Simulation summary

| Crystal | Space group | System | Theory | Remark | Result | experimental value |
|---|---|---|---|---|---|---|
| B2NP | P3m1 | (11-20) facet, t_film = 5.8 Å | DFT-LDA | doubtful: it includes the strain energy of another functional's geometry | surface energy σ 0.1 J/m^2 | - |
| CsB3C5 | Amm2 | neutral B vacancy (VB) (next to 2 B and 1 C), 36-atom cell, μi = μi(pure element) | SevenNet-0 (machine-learned potential) | doubtful: it relaxed to a cell whose proportions differ from the given one's by over 8% | E_form 1.3 eV | - |
| Zr2CN | R-3m | Se-on-N substitution (SeN), 1 of 7 replaced | SevenNet-0 (machine-learned potential) | - | energy of substitution 2.7 eV | - |
| ordered Sn0.5Ge0.5S | Cm | (010) facet, t_film = 5.9 Å | DFT (PBE) | - | mean nearest-neighbour distance 2.440 Å; z_max − z_min of the slab's atomic positions 3.886 Å; closest atom–atom distance 2.197 Å | - |
| ordered Al0.5Ga0.5P | P-4m2 | neutral H interstitial (H_i), 32-atom cell, μi = μi(pure element) | DFT-LDA | doubtful: it includes the strain energy of another functional's geometry | E_form 1.5 eV | - |
| HfCoNiSi2 | I-4m2 | (100) facet, t_film = 7.5 Å | DFT (PBE) | - | surface energy σ 2.3 J/m^2 | - |
| ordered W0.5Mo0.5SSe | P3m1 | Fe-on-W substitution (FeW), 1 of 4 replaced | vdW-DF-C09 | - | total spin magnetic moment of the cell 2 μB; maximum site-projected spin moment 1.799 μB | - |
| PbCdSSe | R3m | - | PET-OMAD-S (machine-learned potential) | - | elastic tensor component C44 29.68 GPa; Poisson's ratio (Voigt–Reuss–Hill average) 0.325; polycrystalline longitudinal sound velocity 3.576 km s⁻¹; polycrystalline shear wave velocity 1.823 km s⁻¹; Debye temperature from elastic wave velocities 211.2 K | - |
| MoSSe | P63mc | sheet, 1 layer | DFT-LDA | doubtful | ionisation energy 5.5 eV | - |
| ordered In0.25Ga0.25Al0.5P | P3m1 | (11-20) facet, t_film = 5.9 Å | HSE06@PBE | - | ionisation energy 6.1 eV | - |
| MnVBi2 | P-3m1 | (11-20) facet, t_film = 8.4 Å | DFT (PBE) | - | surface energy σ 0.7 J/m^2 | - |
| In3NAsSb | P3m1 | - | SevenNet-0 (machine-learned potential) | - | elastic tensor component C44 9.00 GPa; Poisson's ratio (Voigt–Reuss–Hill average) 0.408; Vickers hardness (empirical model) 1.511 GPa; polycrystalline longitudinal sound velocity 3.318 km s⁻¹; polycrystalline shear wave velocity 1.310 km s⁻¹; Debye temperature from elastic wave velocities 148.5 K | - |
| ordered In0.5Ga0.5As0.5P0.5 | Pmm2 | neutral Ga-on-As antisite defect (GaAs) (next to 4 Ga), supercell of 24 atoms | optB86b-vdW | - | calculated gap between the highest occupied and lowest unoccupied levels 0.000 eV | - |
| vacancy-ordered double perovskite Rb2TeCl6 | - | neutral Cl vacancy (VCl), 36-atom cell, μi = μi(pure element) | TPSS | doubtful: it includes the strain energy of another functional's geometry | E_form 1.7 eV | - |
| InGa2N3 | P63mc | neutral Ga vacancy (site 1 of 2), 36-atom cell, from the pure elements | DFT (PBE) | - | E_form 6.5 eV | - |
| FeW3Co2Ni2 | Cmm2 | - | DFT (PBEsol) | - | average volume per atom 12 A^3/atom | - |
| lautite (CuAsS) | - | (010) facet, t_film = 5.6 Å | DFT-LDA | doubtful: it includes the strain energy of another functional's geometry | surface energy σ 0.6 J/m^2 | - |
| TiGe2O6 | C2/c | - | DFT (PBEsol) | - | average electron effective mass 1.56 m_e | - |
| PbMnCl2I2 | P2/m | sheet, 1 ML | PBE+D3(BJ) | - | electron affinity χ 4.1 eV | - |
| TiTaC2 | R-3m | Mn-on-Ti substitution (MnTi), 1 of 7 replaced | DFT (PBEsol) | - | lattice parameter along the a axis 3.090 Å; lattice parameter c 15.04 Å; average distance from the impurity site to the 6 nearest atoms 2.135 Å; volume change per atom -0.958 % | - |
| ordered Al1.5Ga0.5O3 | Cm | Pb-on-Al substitution (PbAl) (site 1 of 3), 1 of 9 replaced | r²SCANh | - | calculated largest eigenvalue gap in the neighborhood of the Fermi level 2.221 eV; calculated gap between the highest occupied and lowest unoccupied levels 0.856 eV; total spin magnetic moment of the cell 1 μB; maximum site-projected spin moment 0.162 μB | Al1.5Ga0.5O3 (alloy, R-3c): band gap 7.88 eV (film, XPS energy-loss onset) |
| Ti2PBr | P-6m2 | (11-20) facet, t_film = 8.4 Å | DFT (PBE) | - | workfunction 3.6 eV | - |
| Ba2SrP2O8 | R-3m | - | SCAN | - | calculated largest eigenvalue gap in the neighborhood of the Fermi level 6.241 eV; calculated gap between the highest occupied and lowest unoccupied levels 6.241 eV | - |
| ordered Sc0.25In0.25Al0.5N | Pm | - | DFT-LDA | doubtful | direction-averaged hole mass mh (harmonic mean) 1.323 m_e | - |
| SnGe2 | P3m1 | (11-20) facet, film thickness: 4.3 Å, termination: H | DFT (PBE) | - | z_max − z_min of the non-H nuclei in the slab 2.236 Å; smallest separation between two non-hydrogen atoms 2.464 Å | - |
| α-Bi2O3 | P2_1/c | (010) facet, t_film = 4.0 Å | DFT (PBEsol) | - | ionisation energy 5.3 eV | - |
| P-Cu2WS4 | - | - | r²SCAN+D3(BJ) | - | average volume per atom 21 A^3/atom | - |
| ordered Zr0.25Ti0.75O2 | I-42m | - | DFT (PBEsol) | doubtful | average electron effective mass 1.13 m_e | - |
| MgCd2Zn3O6 | Cm | In-on-Cd substitution (InCd) (site 2 of 2), 1 of 6 replaced | PBE+D3(BJ) | doubtful: it includes the strain energy of another functional's geometry | energy of substitution -0.8 eV | - |
| Cu3Sn | P6_3/mmc | neutral Sn vacancy (VSn), Sn-rich environment, 24 atoms per supercell | DFT (PBEsol) | - | E_form 1.9 eV | - |
| ZnGeCSe | R3m | (11-20) facet, t_film = 3.5 Å | DFT (PBE) | - | mean nearest-neighbour distance 2.023 Å; z_max − z_min of the slab's atomic positions 2.635 Å; closest atom–atom distance 1.839 Å | - |
| CuGaTe2 | R-3m | - | DFT (PBEsol) | - | average volume per atom 22 A^3/atom | - |